First-principles data

Compound, Space group, Case, Functional, Remark, Result, experiment
MgAl2S2Se2, R-3m, "Au substituting for Mg, under -2.4% of biaxial strain in the (0001) plane (on the ordered crystal's own axes), 1 in 4", PBE+D3(BJ), -, lattice constant a 3.694 Å; lattice constant c 37.93 Å; mean distance from the doped site to its 6 nearest neighbours 2.578 Å; change in volume per atom 0.328 %, -
RuNiSi2, Pmn21, "(100) surface, 4.5 Å film", PET-OMat-S (machine-learned potential), -, surface energy 1.85 J/m², -
cubic AgTi₃, "Pm3̄m, No. 221", "(111) slab, 9.3 Å thick", PBEsol, -, density of states at the Fermi level 1.905 states/eV per atom, -
WMoSTe3, P3m1, "neutral S vacancy, 24-atom cell", HSE06, doubtful, net spin moment of the cell 0.500 μB; largest spin moment on one atom 0.260 μB, -
cubic Al, "Fm3̄m, No. 225", "(110) slab, 7.1 Å thick", PBE, -, density of states within about 0.2 eV of the Fermi level 0.394 states/eV per atom, -
B2 AlSc, "Pm3̄m, No. 221", "zirconium at the scandium position, sublattice concentration 1/16", PBEsol, -, density of states within about 0.4 eV of the Fermi level 0.515 states/eV per atom, -
ZrTi5N6, C2/m, "(100) surface, 19.2 Å film", PBEsol, -, work function 3.04 eV, -
wurtzite AsGa, "P6₃mc, No. 186", "(112̄0) slab, 10.0 Å thick", Tersoff (force field), -, surface energy 0.92 J/m², "AsGa (zinc-blende, F-43m): surface energy = 0.86 J/m² ((110) face)"
orthorhombic O₂Zr, "Pca2₁, No. 29", -, PBEsol, doubtful: it includes the strain energy of another functional's geometry, formation energy -3.55 eV per atom, O2Zr (phase not stated): formation enthalpy = -1100 kJ/mol (298 K)
In2AlAsSb2, Imm2, "(010) surface, 13.2 Å film", LDA, -, ionization energy 4.77 eV, -
InGa3As4, Cm, "(010) surface, 10.4 Å film", PBEsol, -, ionization energy 5.00 eV, -
orthorhombic CaH₂, -, "(100) slab, 5.9 Å thick", PBE+D3, -, ionization energy 5.73 eV, -
trigonal PtSTe, "P3m1, No. 156", -, LDA, doubtful: it includes the strain energy of another functional's geometry, formation energy -0.38 eV per atom, -
trigonal ISi₂Y₃, "P3̄m1, No. 164", "(112̄0) slab, 6.2 Å thick", PBEsol, -, work function 3.53 eV, -
InGaAsP, Pmc21, "(010) surface, 21.5 Å film", PET-OMat-S (machine-learned potential), -, surface energy 0.49 J/m², -
tetragonal GeLi₂PbS₄, "I4̄2m, No. 121", "aluminum at the germanium position, sublattice concentration 1/4", r2SCAN, -, calculated widest gap near the Fermi level 2.558 eV; calculated gap between filled and empty levels 0.000 eV, "undoped GeLi2PbS4 (tetragonal, I-42m): band gap = 2.41 eV"
rock-salt HfN, -, "(110) slab, 9.5 Å thick", PBEsol, -, density of states within about 0.2 eV of the Fermi level 0.400 states/eV per atom, -
cubic AgAlRhRu, "F4̄3m, No. 216", -, PBEsol, -, density of states within about 0.4 eV of the Fermi level 1.126 states/eV per atom, -
PtAuIn4, R-3m, -, MACE-MPA-0 (machine-learned potential), -, lowest optical phonon at the zone centre (negative if imaginary) 45.10 cm⁻¹, -
rhombohedral Mg₂O₇Zn₅, "R3m, No. 160", "neutral oxygen-site vacancy (site 3 of 7), 42-site supercell, all Δμ = 0 relative to the elemental phases", r2SCAN, -, formation energy 4.12 eV, -
tetragonal NbNiSi, "P4₂/mmc, No. 131", "(101) slab, 9.9 Å thick", PBE, -, surface energy 1.59 J/m², -
GaAlAsSb, P3m1, "(11-20) surface, 6.3 Å film", PET-OMat-S (machine-learned potential), -, surface energy 0.49 J/m², -
triclinic B₄Rb₄S₇Se₅, "P1, No. 1", -, LDA, -, energy of mixing from RbBSe3 and RbBS3 in the P21/c structure -7.999 meV/atom, -
NbVO5, P1, -, PBE, -, lattice constant a 3.726 Å; lattice constant b 4.099 Å; lattice constant c 6.463 Å, -
2H-SiC, P63mc, "neutral C-on-Si antisite, under -0.75% of biaxial strain in the (0001) plane, 36-atom cell, C-rich", r2SCAN, doubtful: it includes the strain energy of another functional's geometry, formation energy 3.02 eV, -
orthorhombic HfO₈TiV₂, "Cmm2, No. 35", -, PBE, -, calculated band gap 0.00 eV, -
tetragonal Ba₂O₆SnZr, "I4/m, No. 87", "neutral barium-site vacancy, 30-atom supercell", PBE, -, mean outward shift of the defect site's first shell of neighbours 0.066 Å; largest shift of a host atom 0.117 Å, -
monoclinic Hf₃S₅Te, "Cm, No. 8", -, PBE+D3(BJ), -, calculated band gap 0.00 eV, -
orthorhombic Nb₂O₅, "Pmmn, No. 59", -, r2SCAN, -, volume 14.0 Å³ per atom, Nb2O5 (C2/c): volume = 11.91 Å³/atom (diffraction)
monoclinic CN₅Ti₆, "P2/m, No. 10", -, PBEsol, -, lattice constant a 5.171 Å; lattice constant b 2.981 Å; lattice constant c 7.307 Å, -
Zn2TeSe, P-4m2, -, r2SCAN, -, highest zone-centre vibration of the computed cell 193.3 cm⁻¹, -
hexagonal S₂W, "P6₃/mmc, No. 194", "atomically thin sheet, 1-layer-thick film", PBEsol, -, electron effective mass 0.31 electron masses, -